Calculated properties

| Compound | Space group | System | Functional | Remark | Result | experiment |
|---|---|---|---|---|---|---|
| SnHfS$_{3}$ | Pnma | uniaxial [010] strain of -2% | DFT-PBEsol | - | unit-cell edge length a 9.206 Å; b-axis lattice constant 3.594 Å; unit-cell parameter c 13.72 Å; D$_{calc}$ 5.758 g/cm^3; average nearest-neighbor distance 2.535 Å; minimum distance from Hf to its nearest neighbors 2.510 Å | SnHfS3 (Pnma): a = 9.139, b = 3.694, c = 13.875 Å (diffraction, on the paper's own axes); unstrained SnHfS3 (orthorhombic, Pnma): density = 5.578 g/cm³ (calculated from X-ray cell) |
| InGaAl4As6 | P3m1 | - | DFT-PBE | - | computed energy gap 0.7 eV | - |
| ZnSn$_{2}$GeO$_{4}$ | Cm | - | HSE06@PBE | - | computed energy gap 2.1 eV | - |
| Ba$_{2}$Au$_{3}$Bi$_{3}$O$_{8}$ | R32 | - | MACE-MPA-0 (machine-learned potential) | - | V/N 18 Å3/atom | - |
| Ga3Al3P5As | P3m1 | - | GFN1-xTB (tight binding) | - | B$_{0}$ 67 GPa | - |
| ordered ZnS0.25Se0.25Te0.5 | P-42m | - | DFT-PBEsol | - | effective mass of electrons 0.10 mₑ | - |
| MoSSe | P$\bar{3}$m1 | - | PBE+D3(BJ) | - | D$_{calc}$ 6.200 g/cm^3; average nearest-neighbor distance 2.444 Å | - |
| Hf$_{2}$S$_{3}$O | P2$_{1}$ | biaxially strained by +2.4% in the (001) plane, cell otherwise fixed | DFT-PBE | - | average nearest-neighbor distance 2.310 Å; minimum distance from O to its nearest neighbors 2.114 Å; first-shell O bond distance (max.) 2.135 Å | - |
| Hf$_{3}$Zr$_{4}$N$_{7}$ | C2/m | - | DFT-r2SCAN | - | computed energy gap 0.0 eV | - |
| InBiFe2O6 | R3 | - | RPBE | - | E$_{form}$ -1.2 eV atom⁻¹ | - |
| Al$_{4}$P$_{3}$As | Cm | uniaxial [010] strain of -2.4% | HSE06@PBE | - | computed smallest direct gap 2.254 eV | - |
| Fe2CuNi5 | Pmmm | -0.5% biaxial strain in the (001) plane | MACE-MPA-0 (machine-learned potential) | - | strain energy 0.479 meV atom⁻¹; average in-plane stress (tensile positive) -1.369 GPa | - |
| In2Al5P7 | I-4m2 | - | SevenNet-l3i5 (machine-learned potential) | - | B$_{0}$ 72 GPa | - |
| InGaSe$_{2}$ | P$\bar{6}$m2 | (0001) in-plane biaxial strain of -1.6% | PBEsol+D3(BJ) | - | effective mass of electrons 0.10 mₑ | - |
| VPdGe | P4/nmm | - | DFT-PBE | - | E$_{form}$ -0.3 eV atom⁻¹ | - |
| W2Al | P42/mnm | - | DFT-r2SCAN | - | V/N 15 Å3/atom | - |
| Zn$_{2}$Ge$_{2}$N$_{3}$Cl$_{3}$ | R3 | - | PBEsol+D3 | - | effective mass of electrons 0.21 mₑ | - |
| Li2TaNbO6 | R-3 | -1.2% uniaxial strain along [0001] | rSCAN | - | effective mass of electrons 0.65 mₑ | - |
| ZrPtS$_{2}$Se$_{2}$ | P2/m | - | PBE+D3(BJ) | - | E$_{form}$ -0.9 eV atom⁻¹ | - |
| cubic SrHfO$_{3}$ | Pm$\bar{3}$m | at a pressure of 4 GPa | GW (G₀W₀@PBE) | - | computed energy gap 5.5 eV | SrHfO3 (cubic perovskite, Pm-3m) at ambient pressure: band gap = 6.1 eV |
| GaInN$_{2}$ | P$\bar{4}$m2 | at a pressure of 1.5 GPa | DFT-r2SCAN | - | unit-cell edge length a 3.334 Å; unit-cell parameter c 4.782 Å; D$_{calc}$ 6.640 g/cm^3; average nearest-neighbor distance 2.013 Å; average distance from the N site to its 4 nearest neighbors 2.055 Å | - |
| WMoS$_{4}$ | - | 2D sheet | rSCAN | - | ionization energy 6.1 eV | - |
| Na$_{2}$CuCl$_{3}$ | P$\bar{3}$m1 | - | DFT-PBEsol | doubtful | harmonic average of the effective mass of holes over crystal directions 2.785 mₑ | - |
| wurtzite CdTe | P63mc | - | GW (G₀W₀@PBE) | - | computed smallest direct gap 1.528 eV | CdTe (P63mc): band gap = 1.47 eV (film, UV-Vis absorption) |